Crystal  Symmetry  System  Theory  Remark  Result  expt.
PdPtAu7  P-31m  -  DFT (PBEsol)  -  formation energy from the elements -0.02 eV atom⁻¹  -
C20H16Cl4Cu4N4  P-1  -  HLE17  -  calculated bandgap 1.83 eV  -
Al5Sb3Se3  Pmm2, #25  uniaxial strain ε = +2.4% along [010]  r2SCAN+D4  -  orientationally averaged effective hole mass (harmonic average) 0.286 m_0  -
VS2H  R3m  on the lattice of NbS2H  rVV10  doubtful: the result may have an error that comes from the set-up or the analysis  elastic stiffness c44 11.46 GPa  -
Sc2SbTe  R-3m  -  LAK  -  density of electronic states g(E) within roughly 0.2 eV on either side of the Fermi level 0.507 states/eV per atom; average Fermi velocity 4.966 10⁵ m/s  -
face-centered cubic platinum  -  uniaxial strain ε = -3.6% along [001]  GFN1-xTB (tight binding)  -  cell volume per atom 17.3 Å³/atom  unstrained Pt (Fm-3m): volume = 15.09 Å³/atom (diffraction)
YPd2Al  P63/mmc, #194  -  PET-MAD-S 1.6 (machine-learned potential)  -  formation energy from the elements -0.97 eV atom⁻¹  -
germanium tetrafluoride  C2/c, #15  +3% equibiaxial strain in (010)  HSE06+D3  -  cell volume per atom 16.3 Å³/atom  unstrained GeF4 (I-43m): volume = 16.50 Å³/atom (diffraction)
Ti2TaCr  P4/mmm, #123  -  r2SCAN meta-GGA  -  volumetric mass density 8.690 g/cm³; mean distance to the closest neighbouring atom 2.668 angstrom; cell parameter a 3.031 angstrom; unit-cell edge length c 6.836 angstrom; average nearest-neighbor distance at the 8-coordinate Cr site 2.588 angstrom  -
Ge2Bi2Te5  P1, #1  P1-ordered, unlike-pair fraction 44%  PET-OMat-S (machine-learned potential)  -  formation energy from the elements -0.12 eV atom⁻¹  Ge2Bi2Te5 (P-3m1): formation enthalpy = -210 kJ/mol (powder, 298 K, EMF of concentration cells)
LiVSe2  R3m  -0.75% biaxial strain in the (0001) plane  r2SCAN meta-GGA  -  orientationally averaged effective hole mass (harmonic average) 1.296 m_0; strain energy 1.092 meV atom⁻¹; avg. in-plane stress (+ = tension) -1.387 GPa  -
BaGd2Se3  P-3m1  on the lattice of BaLa2Se3  PET-OMat-S (machine-learned potential)  -  polycrystalline shear modulus in the Voigt-Reuss-Hill approximation 24.01 GPa; isotropic Young's modulus in the Voigt–Reuss–Hill (VRH) scheme 58.16 GPa; elastic stiffness c11 63.41 GPa; elastic stiffness c12 14.57 GPa; elastic stiffness c13 21.78 GPa; elastic stiffness c33 59.01 GPa  -
ZnGaSnSb3  Imm2, #44  -  DFT (PBEsol)  -  density of electronic states g(E) within roughly 0.2 eV on either side of the Fermi level 0.052 states/eV per atom; polycrystalline shear modulus in the Voigt-Reuss-Hill approximation 24.27 GPa; isotropic Young's modulus in the Voigt–Reuss–Hill (VRH) scheme 62.34 GPa; Poisson's ratio (Voigt–Reuss–Hill average) 0.284; polycrystalline longitudinal elastic wave velocity vl 3.774 km/s; polycrystalline transverse sound velocity 2.071 km/s  -
C54 titanium disilicide  Fddd, #70  -  SCAN  -  density of electronic states g(E) within roughly 0.2 eV on either side of the Fermi level 0.347 states/eV per atom  -
Ce3FeSn  Pm-3m  -  PET-OMat-S (machine-learned potential)  -  polycrystalline longitudinal elastic wave velocity vl 3.388 km/s; polycrystalline transverse sound velocity 1.609 km/s; θD from the mean sound velocity 181.6 K  -
Ge8SiC7  P3m1, #156  +1.6% biaxial (0001) strain at constant perpendicular cell length  r2SCAN meta-GGA  -  density of electronic states g(E) within roughly 0.4 eV on either side of the Fermi level 0.223 states/eV per atom  -
C2H6Hg2O6Te2  C2/c, #15  under 6 GPa pressure  r2SCAN+D3(BJ)  -  orientationally averaged effective hole mass (harmonic average) 1.219 m_0  -
Heusler MnCo2Si  Fm-3m  +1% biaxial strain in the (111) plane  DFT (PBEsol)  -  total magnetic moment per atom 1.25 μB per atom  unstrained MnCo2Si (Fm-3m): saturation moment per atom = 1.195 μB (single crystal, 5 K, SQUID magnetometry)
Ga2BiSbO8  Immm, #71  -  DFT (PBEsol)  without LO-TO splitting  highest-frequency Γ mode without LO–TO splitting 727 cm-1  -
CsAuBr2  P4/nmm, #129  -  HSE12s  -  calculated bandgap 1.90 eV  -
HgSb2SeSCl2  Cm, #8  -  HSE06 hybrid DFT  -  cell parameter a 15.22 angstrom; b-axis length 3.922 angstrom; unit-cell edge length c 7.687 angstrom; volumetric mass density 4.771 g/cm³; mean distance to the closest neighbouring atom 2.742 angstrom; β (conventional cell) 108.3 degrees  -
ordered CdS0.2Se0.2Te0.6  R3m, #160  -  r2SCAN meta-GGA  -  calculated lowest direct bandgap 0.577 eV  -
PdAu3Sn6  P3m1, #156  -  r2SCAN-L  doubtful: it includes the strain energy of another functional's geometry  formation energy from the elements -0.12 eV atom⁻¹  -
GdKSe2  R-3m  -  B3PW91  -  maximum spin magnetic moment on a single atom 6.859 μ_B  -